Formula & Space group & System & Functional & Result & observed \\
\hline
TiPt3S4Se4 & P3m1, No. 156 & at 1 GPa & rMS-RPBEl & density of states within about 0.4 eV of the Fermi level 0.246 states/eV per atom & - \\
TiFe6Ge6 & Immm, No. 71 & - & GGA-PBEsol & density of states within about 0.4 eV of the Fermi level 0.995 states/eV per atom; spin polarisation near the Fermi level -38.96 %; largest spin moment on one atom 1.380 μB & TiFe6Ge6 (P6/mmm): ordered moment = 1.68 μB (for Fe, 2 K, powder neutron diffraction) \\
ZrNbMo2Cr4C4 & I4mm, No. 107 & at 5 GPa & r2SCAN+SOC & density of states within about 0.4 eV of the Fermi level 0.589 states/eV per atom & - \\
Ge5S2Se4Te4 & P3m1 & - & rev-vdW-DF2 & density of states within about 0.4 eV of the Fermi level 0.506 states/eV per atom & - \\
ScFeSb & P6_3mc, No. 186 & ferromagnetic (0001) sheets with alternating magnetization & SOGGA & density of states within about 0.4 eV of the Fermi level 1.020 states/eV per atom; largest spin moment on one atom 0.000 μB; energy relative to the ferromagnetic start 55.60 meV per Fe atom & - \\
LiZrNiIn & P-43m, No. 215 & - & GGA-PBEsol & density of states within about 0.4 eV of the Fermi level 0.522 states/eV per atom; shear modulus (Hill average) 46.04 GPa; Young's modulus (Hill average) 118.3 GPa; highest zone-centre vibration of the computed cell 411.7 cm⁻¹; energy relative to the F-43m order 186.1 meV/atom; Poisson's ratio (Hill average) 0.285 & - \\
PdGe2 & Cmce & +1.5% uniaxial strain along [001] & r²SCAN & density of states within about 0.4 eV of the Fermi level 0.341 states/eV per atom; energy relative to the unstrained cell 1.601 meV/atom; uniaxial stress, positive in tension 1.863 GPa & - \\
SrPdFeBi2 & F222 & - & GGA-PBEsol & density of states within about 0.4 eV of the Fermi level 0.658 states/eV per atom; largest spin moment on one atom 2.479 μB & - \\